Calculated properties

In experiments on LaRuAsO (P4/nmm), a = 4.119 Å. r²SCAN predicts that LaRuAsO [P4/nmm] has a unit cell dimension a of 4.124 angstrom, a cell length c of 8.570 angstrom, a calculated density of 7.538 g/cm^3, a mean NN distance of 2.404 angstrom and a closest atom–atom distance of 2.385 angstrom. PBEsol+D3(BJ) gives a sheet of BaBi2O4 [R-3m] (3 layers) a conduction band minimum below the vacuum level of 2.12 eV.